Simulation summary

Formula & Symmetry & System & experiment & Functional & Result \\
\hline
Ag2NiSn intermetallic & P4/nmm & Cd incorporated on the Ag sublattice (13-fold site), 12.5% Cd substitution & - & r2SCAN meta-GGA & cell parameter a 4.239 angstrom; length of lattice vector c 7.509 angstrom; ⟨d⟩ from the doped site to its 13 NNs 2.924 angstrom; change in cell volume per atom 1.527 % \\
InGa3TeSe3 & P3m1 & As incorporated on the Te sublattice, 1 of 4 replaced & - & PBE+D3(BJ) & cell parameter a 3.850 angstrom; length of lattice vector c 16.49 angstrom; ⟨d⟩ from the doped site to its 3 NNs 2.626 angstrom; change in cell volume per atom -2.085 % \\
LaBeSbO & P4/nmm & - & - & DFT (PBE) & cell parameter a 4.120 angstrom; length of lattice vector c 9.429 angstrom \\
B1 magnesium oxide & - & Cl incorporated on the O sublattice, 1 of 27 replaced & - & DFT (PBE) & cell parameter a 4.310 angstrom; ⟨d⟩ from the doped site to its 6 NNs 2.371 angstrom; change in cell volume per atom 4.561 % \\
rock-salt titanium nitride & Fm-3m & Nb incorporated on the Ti sublattice, 3.7% Nb substitution & - & r2SCAN meta-GGA & cell parameter a 4.247 angstrom; ⟨d⟩ from the doped site to its 6 NNs 2.168 angstrom; change in cell volume per atom 0.481 % \\
ordered Sn0.25Si0.75O2 & P2/m & - & - & DFT (PBE) & cell parameter a 4.352 angstrom; unit cell dimension b 2.830 angstrom; length of lattice vector c 8.853 angstrom; calculated density 5.040 g cm⁻³; mean nearest-neighbor separation 1.829 angstrom; conventional unit cell angle β 90.35 degrees \\
chalcopyrite copper gallium diselenide & I-42d & Cd incorporated on the Ga sublattice, 1 of 8 replaced & - & DFT-LDA & cell parameter a 5.520 angstrom; length of lattice vector c 11.12 angstrom; ⟨d⟩ from the doped site to its 4 NNs 2.558 angstrom; change in cell volume per atom 0.970 % \\
ordered MoSe1.5Te0.5 & P3m1 & - & - & rev-vdW-DF2 & cell parameter a 3.360 angstrom; length of lattice vector c 13.27 angstrom \\
chalcopyrite silver gallium telluride & - & Zn incorporated on the Ga sublattice, 1 of 8 replaced & - & r2SCAN meta-GGA & cell parameter a 6.357 angstrom; length of lattice vector c 12.12 angstrom; ⟨d⟩ from the doped site to its 4 NNs 2.637 angstrom; change in cell volume per atom -0.498 % \\
MnFeAl2 intermetallic & P4/mmm & - & - & DFT (PBEsol) & cell parameter a 2.860 angstrom; length of lattice vector c 5.931 angstrom; calculated density 5.640 g cm⁻³; mean nearest-neighbor separation 2.478 angstrom; shortest interatomic contact 2.446 angstrom \\
silver bismuth sulfide (AgBiS) & Pnma & - & - & DFT (PBE) & cell parameter a 12.50 angstrom; unit cell dimension b 4.403 angstrom; length of lattice vector c 6.381 angstrom; calculated density 6.598 g cm⁻³; mean nearest-neighbor separation 2.553 angstrom; shortest interatomic contact 2.531 angstrom \\
R8 germanium & R-3 & - & - & DFT (PBEsol) & cell parameter a 9.858 angstrom; length of lattice vector c 5.867 angstrom \\
Ta & Im-3m & - & a = 3.3 Å (bcc, bulk), density 16.65 g/cm³ (bcc) & r2SCAN meta-GGA & cell parameter a 3.308 angstrom; calculated density 16.60 g cm⁻³; mean nearest-neighbor separation 2.865 angstrom; shortest interatomic contact 2.865 angstrom \\
ReWS4 & Pm & - & - & PBE+D3(BJ) & cell parameter a 5.450 angstrom; unit cell dimension b 3.124 angstrom; length of lattice vector c 6.290 angstrom; calculated density 8.066 g cm⁻³; mean nearest-neighbor separation 2.390 angstrom; conventional unit cell angle β 106.7 degrees \\
CdSnF6 & R-3 & - & a = 5.37, c = 14.47 Å (diffraction) & DFT (PBEsol) & cell parameter a 5.358 angstrom; length of lattice vector c 14.78 angstrom \\
indium gallium nitride (InGa2N3) & I-4m2 & Sn incorporated on the Ga sublattice, +2% biaxial strain in the (001) plane (indexed on the ordered cell), 1 in 10 & - & DFT (PBEsol) & cell parameter a 3.348 angstrom; length of lattice vector c 14.03 angstrom; ⟨d⟩ from the doped site to its 4 NNs 2.099 angstrom; change in cell volume per atom 2.066 % \\
TiNbCN & P-6m2 & Mn substituting for Ti (next to 5 N), 11.1% Mn & - & r2SCAN meta-GGA & cell parameter a 3.620 angstrom; length of lattice vector c 12.94 angstrom; ⟨d⟩ from the doped site to its 5 NNs 2.149 angstrom; change in cell volume per atom 0.168 % \\
baddeleyite-type titanium dioxide & - & - & density 4.72 g/cm³ (akaogiite) & DFT (PBE) & cell parameter a 4.855 angstrom; unit cell dimension b 4.909 angstrom; length of lattice vector c 5.099 angstrom; calculated density 4.436 g cm⁻³; mean nearest-neighbor separation 1.915 angstrom; conventional unit cell angle β 100.2 degrees \\
hafnium nickel silicide (HfNi2Si2) & I4/mmm & Pt incorporated on the Ni sublattice, 1 of 10 replaced & - & DFT (PBEsol) & cell parameter a 3.733 angstrom; length of lattice vector c 9.671 angstrom; ⟨d⟩ from the doped site to its 4 NNs 2.358 angstrom; change in cell volume per atom 1.935 % \\
hafnium nitride (Hf4N3) & I4/mmm & Bi incorporated on the Hf sublattice (5-fold site), 12.5% Bi substitution & - & DFT (PBEsol) & cell parameter a 4.602 angstrom; length of lattice vector c 9.033 angstrom; ⟨d⟩ from the doped site to its 5 NNs 2.538 angstrom; change in cell volume per atom 5.634 % \\
lithium bromide & - & (001) slab, ≈14-Å-thick layer & - & DFT (PBEsol) & cell parameter a 3.826 angstrom; mean nearest-neighbor separation 2.646 angstrom; geometric thickness (center to center of the outermost atoms) 10.95 angstrom \\
antifluorite Na2S & Fm-3m & - & a = 6.526 Å (antifluorite) & DFT (PBEsol) & cell parameter a 6.501 angstrom \\
CoNiAl2 intermetallic & P4/mmm & Fe incorporated on the Ni sublattice, 1 of 8 replaced & - & DFT (PBE) & cell parameter a 4.046 angstrom; length of lattice vector c 2.901 angstrom; ⟨d⟩ from the doped site to its 8 NNs 2.464 angstrom; change in cell volume per atom -0.313 % \\
tin silicide (SnSi2) & Cm & P incorporated on the Si sublattice (site 6 of 8), 12.5% P substitution & - & r2SCAN meta-GGA & cell parameter a 13.45 angstrom; unit cell dimension b 4.238 angstrom; length of lattice vector c 11.26 angstrom; ⟨d⟩ from the doped site to its 4 NNs 2.406 angstrom; change in cell volume per atom -0.847 % \\
rutile hafnium oxide & - & - & HfO2 (phase not stated): density 10.2 g/cm³ & DFT (PBE) & cell parameter a 4.876 angstrom; length of lattice vector c 3.240 angstrom; calculated density 9.075 g cm⁻³; mean nearest-neighbor separation 2.104 angstrom; shortest interatomic contact 2.104 angstrom \\
Hg3SeTe2 & I-4m2 & - & - & r2SCAN meta-GGA & cell parameter a 4.561 angstrom; length of lattice vector c 19.36 angstrom \\
InGa2P2As & I-4m2 & - & - & DFT (PBE) & cell parameter a 4.048 angstrom; length of lattice vector c 17.29 angstrom \\
cerium nickel germanide (CeNi2Ge2) & I4/mmm & - & a = 4.15, c = 9.854 Å (ThCr2Si2 type) & DFT (PBEsol) & cell parameter a 4.081 angstrom; length of lattice vector c 9.652 angstrom; calculated density 8.320 g cm⁻³; mean nearest-neighbor separation 2.506 angstrom; shortest interatomic contact 2.345 angstrom \\
hafnium titanium nitride (HfTi2N3) & P-3m1 & - & - & DFT (PBEsol) & cell parameter a 3.055 angstrom; length of lattice vector c 14.88 angstrom \\
Ru15Au & Fmm2 & - & - & DFT (PBEsol) & cell parameter a 8.556 angstrom; unit cell dimension b 10.81 angstrom; length of lattice vector c 9.361 angstrom \\
Al2CS & P3m1 & Sn incorporated on the Al sublattice (4-fold site), 1 of 18 replaced & - & DFT (PBEsol) & cell parameter a 3.445 angstrom; length of lattice vector c 6.087 angstrom; average nearest-neighbor distance at the doped site 2.135 angstrom; change in cell volume per atom 1.505 % \\
Ag3Cu2In intermetallic & P-6m2 & - & - & DFT (PBE) & cell parameter a 2.966 angstrom; length of lattice vector c 13.41 angstrom \\